Calculated properties

Crystal; Space group; Case; Functional; Remark; Result; measured
YSc2ZrSb2; I4mm; -; DFT-HSE06; -; DOS near EF (about ±0.4 eV) 0.602 states/eV per atom; -
ScPt2Zn; I4/mmm; neutral Zn vacancy, 32-atom host supercell, chemical potentials taken from the elemental phases; DFT-HSE06; doubtful: it includes the strain energy of another functional's geometry; energy of formation 1.53 eV; -
Au2Ag7InSn2; P3m1; neutral In vacancy, 48-atom host supercell, chemical potentials taken from the elemental phases; DFT-PBEsol; doubtful; energy of formation 0.20 eV; -
PuZnGa; Imma; -; TM; doubtful: it includes the strain energy of another functional's geometry; ΔHf -0.50 eV atom⁻¹; -
Zr2Ge; -; (100) film, approx. thickness 8 Å, Sn instead of the outermost Ge; GAM; -; E_vac − EF 3.72 eV; -
LiH2SeI; Pmma; As substituting for Se, 1 in 8; DD-r2SCANH; doubtful; computed widest DOS gap near the Fermi level EF 3.139 eV; -
Pt4NiAl4Co; Amm2; -; PET-OMat-S (machine-learned potential); doubtful: the cell and its end members may not have kept one structure; excess enthalpy over a mechanical mixture of Cmmm Pt4NiAl5 and Cmmm Pt4NiCo5 -34.38 meV/atom; -
Ni3Sn; P63/mmc; (10-10) surface, 4.5 Å film; HSE03; -; computed VBM–CBM gap 0.00 eV; bulk Ni3Sn (P63/mmc): band gap = 0 eV (a metal, no gap)
K2CdSn; Cmcm; neutral Cu in an interstitial position, 32-atom host supercell, chemical potentials taken from the elemental phases; vdW-DF2; doubtful: it includes the strain energy of another functional's geometry; energy of formation 0.74 eV; -
MgAg14Al; Amm2; neutral Ag vacancy (site 2 of 7), 32-atom host supercell, chemical potentials taken from the elemental phases; AM05; doubtful: it includes the strain energy of another functional's geometry; energy of formation 1.13 eV; -
CoGe; Pnma; (001) surface, 6.0 Å film; DFT (LDA); doubtful: it includes the strain energy of another functional's geometry; surface energy σ 2.16 J m⁻²; -
Zr5Sn3Si; P63/mcm; -; rMS-RPBEl; -; DOS near EF (about ±0.4 eV) 0.580 states/eV per atom; -
Cu5Zn6; Immm; (001)-oriented surface, thickness t = 11.3 Å; HSE12s; -; computed VBM–CBM gap 0.00 eV; -
Sn2ZnO3; Pmn21; sheet, 2 layers; DFT-r2SCAN; -; average electron effective mass 0.57 m₀; -
Sn5CdSe6; C2/m; -; optB88-vdW; doubtful: it includes the strain energy of another functional's geometry; ΔHf -0.48 eV atom⁻¹; -
ordered Hg0.875Zn0.125Te; Pm; P-on-Te substitution (site 4 of 8), on 1 of 16 sublattice sites; DFT-r2SCAN; -; "lattice constant a 7.904 Å; unit cell dimension b 4.555 Å; c-axis length 15.21 Å; average bond length at the dopant site (4 nearest neighbors) 2.479 Å; relative change in volume per atom -2.593 %"; -
PbRuTeO6; P312; (11-20) surface, 7.9 Å film; DFT-r2SCAN; -; ionisation energy 5.97 eV; -
Cs2K2OsO4; C2/m; (010)-oriented surface, thickness t = 12.8 Å; AM05; -; E_vac − E_CBM 1.54 eV; -
MoCoNi2; I4/mmm; -; EAM (force field); without LO-TO splitting; highest optical phonon frequency at Γ 288 cm⁻¹; -
Rh3NiB2; C2/m; -; DFT-HSE06; doubtful: it includes the strain energy of another functional's geometry; ΔHf -0.36 eV atom⁻¹; -
BaTiO3; C222_1; Cs-on-Ba substitution (site 1 of 2), on 1 of 6 sublattice sites; r2SCAN+rVV10; -; ΔE_sub 5.56 eV; -
TiW2NbO8; Cmm2; -; DFT-PBEsol; -; "DOS near EF (about ±0.4 eV) 0.380 states/eV per atom; shear modulus (VRH average) 107.6 GPa; Young's modulus (Voigt–Reuss–Hill average) 285.0 GPa; VRH Poisson's ratio 0.325; longitudinal acoustic velocity (polycrystalline average) 7.207 km s⁻¹; polycrystalline shear wave velocity 3.673 km s⁻¹"; -
TlSnCl3; R3c; -; DFT-HSE06; -; "computed widest DOS gap near the Fermi level EF 3.520 eV; computed energy gap between occupied and unoccupied states 3.520 eV"; -
TaW3S3Se5; P1; -; rVV10; -; DOS near EF (about ±0.4 eV) 0.330 states/eV per atom; -